Simulation summary

PET-MAD-S 1.6 (machine-learned potential) predicts that trigonal yttrium aluminum germanide (YAl2Ge2) [P-3m1, #164] has a mean atomic volume of 20.7 Å^3/atom. Experiment gives it a volume of 20.52 Å³/atom (diffraction).